First-principles data

compound; space group; case; functional; remark; result; observed
HfZrO4; P-4m2; -; GGA-PBE; -; static dielectric constant ε0 137.7; Hf0.5Zr0.5O2 (alloy, mixed orthorhombic/tetragonal): static permittivity = 36 (298 K, 10 nm ALD film, oxygen-rich (10 s ozone dose), 1 kHz, zero bias, small-signal capacitance)
InKH2O2; C2; -; GGA-PBEsol; -; "volumetric mass density 3.776 g/cc; average nearest-neighbor distance 1.480 angstrom; lattice parameter a 7.649 angstrom; unit-cell edge length b 7.456 angstrom; unit-cell edge length c 2.958 angstrom; lattice angle β of the conventional cell 101.5 deg"; -
Ge-I; -; -; AM05; without LO-TO splitting; ω_max(Γ) 287 1/cm; highest zone-centre phonon = 301 cm⁻¹ (Raman spectroscopy)
Cd2AsPTe6; P31m; -; PBE+D3(BJ); -; theoretical band-gap energy 0.00 eV; -
CaSe2; I4/mmm; +3% uniaxial strain along [001]; GW (G₀W₀@PBE); -; theoretical band-gap energy 1.12 eV; -
ScCu3In2O6; #12; -0.8% (001) biaxial strain; WC; doubtful; hole effective mass (harmonic mean over directions) 3.070 m0; -
MgZnO2; P3m1; -2% biaxial strain in the (0001) plane; rigid-ion Morse (force field); -; "ΔE vs. the undeformed cell 5.134 meV atom⁻¹; ⟨σ∥⟩ (tension positive) -3.599 GPa"; -
CaSnO3; #148; at p = 6 GPa; GGA-PBEsol; -; "lattice parameter a 5.458 angstrom; unit-cell edge length c 14.90 angstrom; volumetric mass density 5.359 g/cc; average nearest-neighbor distance 2.082 angstrom; minimum distance from O to its nearest neighbors 2.042 angstrom; maximum distance from O to its first-shell neighbors 2.397 angstrom"; "CaSnO3 (R-3) at ambient pressure: a = 5.487, c = 15.287 Å (diffraction); CaSnO3 (perovskite type, Pnma) at ambient pressure: density = 5.572 g/cm³ (X-ray cell volume)"
Sn2Cd4Se3Te3; #156; -; PET-OMAD-S (machine-learned potential); -; atomic volume 33.9 A^3/atom; -
Te; #152; at p = 4 GPa; WC; doubtful: it includes the strain energy of another functional's geometry; enthalpy relative to the Pm-3m phase -1.04 meV atom⁻¹; -
NbPtSiP; P4/nmm; -; GGA-PBEsol; -; atomic volume 15.0 A^3/atom; -
Ca2CdSnF8; P4mm; -; PBE+D3(BJ); -; effective mass of electrons 0.80 m0; -